DFT results

Task: estimate the r2SCAN+rVV10 result for PbInZr2C (P-3m1, no. 164).
Answer: theoretical density 8.39 g cm⁻³, E_coh per atom 5.69 eV per atom and density of states at the Fermi level 0.362 per eV per atom

Task: estimate the BEEF-vdW result for WCu3KS4 (P2_1, no. 4) (compare: mixture).
Answer: energy of formation ΔEf at the BEEF-vdW level -0.620 eV per atom, σ(ΔEf) over the BEEF-vdW ensemble 0.080 eV per atom, spread of ΔE = E − E(competing-phase mixture) 6 meV atom⁻¹ and fraction of the ensemble in which it is lower in energy than the mixture of competing phases 0.00 %

Task: estimate the r2SCAN meta-GGA result for Nb7RuHfCuO21 (P1, no. 1).
Answer: formation energy from the elements -2.66 eV per atom

Task: estimate the GGA-PBEsol result for Ga3NiYCa2 (Imm2, no. 44).
Answer: bulk modulus 51 GPa

Task: estimate the DD-RSH-CAM with spin-orbit coupling result for LaNb3O6 (P6322).
Answer: theoretical energy band gap 2.29 eV

Q: What does r2SCAN meta-GGA give for CrB-type niobium monoboride?
A: The formation energy from the elements is -0.85 eV per atom.

Q: What does the study of a defect (r2SCAN, along one configuration coordinate) give for As on Se's site in LiSrMgGaSe4 (I-4)?
A: The room-temperature linewidth of the acceptor emission band is 0.42 eV and the defect electron-phonon coupling strength (Huang-Rhys S) is 23.7.

Q: What does r2SCAN meta-GGA give for a (10-1)-oriented Pt7RhTa4 surface (C2, no. 5)?
A: The surface energy is 1.94 J/m².

Task: estimate the r2SCAN meta-GGA result for a (01-11)-oriented V3NaN4 surface (P-3m1, no. 164).
Answer: vacuum work function 3.28 eV

Q: What does r2SCAN+rVV10 give for NiCuIn3 (P3m1)?
A: The formation energy from the elements is -0.13 eV per atom.

Q: What does r2SCAN meta-GGA give for Cu3Pt2Li (Pmmm, no. 47)?
A: The formation energy from the elements is -0.26 eV per atom.

Task: estimate the r2SCAN+rVV10 result for a (11-1)-oriented Nb2SnAsO7F surface (Pc, no. 7).
Answer: surface energy 0.81 J/m²

Task: estimate the HSE06 hybrid DFT result for AlAgCs2F6 (Fm-3m, no. 225).
Answer: theoretical energy band gap 5.72 eV

Q: What does r2SCAN meta-GGA give for ZnMgSi2O6 (R3, no. 146)?
A: The modulus of elasticity in shear is 110 GPa and the elastic modulus is 281 GPa.

Task: estimate the r2SCAN+U result for Ni4SiO6 (Pmma, no. 51).
Answer: theoretical minimum direct energy gap 2.86 eV

Task: estimate the r2SCAN meta-GGA result for Ta5Cu3 (I4/mcm).
Answer: theoretical density 14.41 g cm⁻³, E_coh per atom 6.26 eV per atom and density of states at the Fermi level 0.948 per eV per atom

Task: estimate the r2SCAN meta-GGA result for the (110) surface of ReAlGe (I4mm).
Answer: surface energy 2.11 J/m²

Task: estimate the r2SCAN+rVV10 result for antifluorite potassium monoxide (Fm-3m, no. 225).
Answer: magnetic moment 0.00 μB/atom

Q: What does HSE06 hybrid DFT give for PtZn2O4 (P2_1/m, no. 11)?
A: The V/N is 11.2 Å³ per atom.

Task: estimate the r2SCAN meta-GGA result for Al9O12(AsO4) (P21).
Answer: decomposition energy ΔEd (compound minus competing phases) 29 meV atom⁻¹

Q: What does r2SCAN meta-GGA give for Pt45Y13La6 (R3m, no. 160)?
A: The V/N is 18.6 Å³ per atom.

Q: What does r2SCAN meta-GGA give for Hf3AlLaSr5Ge2O18 (P2_1/m, no. 11)?
A: The formation energy from the elements is -3.25 eV per atom.

In experiments on Ag2SrSiS4 (tetragonal Ag2BaGeS4 type, I-42m), the band gap is 2.08 eV (powder, diffuse reflectance).
Q: What does HSE06 with spin-orbit coupling give for Ag2SrSiS4 (I222, no. 23)?
A: The theoretical energy band gap is 1.69 eV.

Q: What does r2SCAN meta-GGA give for NiGeO3 (R-3)?
A: The V/N is 9.6 Å³ per atom.